Compound, Symmetry, measured, Functional, Remark, Result
Ca1 Fe1 O6 Si2, C2/c, "volume 11.23 Å³/atom (100 K, diffraction)", r2SCAN+rVV10, -, V/N 11.1 Å^3/atom
Be4Si2O7(OH)2, Cmc21, -, vdW-DF2, -, enthalpy of formation -2.69 eV atom⁻¹
B20 FeSi, -, "static permittivity 300 (single crystal, 20 K, infrared reflectivity with Kramers-Kronig analysis)", r2SCAN+D3, -, ε(0) 47.7
fayalite (Fe2SiO4), -, -, PBE0, -, elastic stiffness constant C33 268 GPa; elastic stiffness constant C44 43.7 GPa; elastic stiffness constant C66 19.1 GPa
Heusler Mn2VAl, Fm-3m, "a = 5.874 Å (L21, 298 K)", vdW-DF-cx, -, lattice parameter a 5.754 Å
AsSeI, P21/c, -, B3LYP, it relaxed far from the starting structure, theoretical smallest valence-to-conduction band separation at the same k-point 3.30 eV
Ag1 In3 K2 Se6, C2/c, "volume 29.69 Å³/atom (293 K, diffraction)", r2SCAN0, -, V/N 30.4 Å^3/atom
Ga1 N1, -, volume 11.52 Å³/atom (diffraction), HSEsol, -, V/N 11.1 Å^3/atom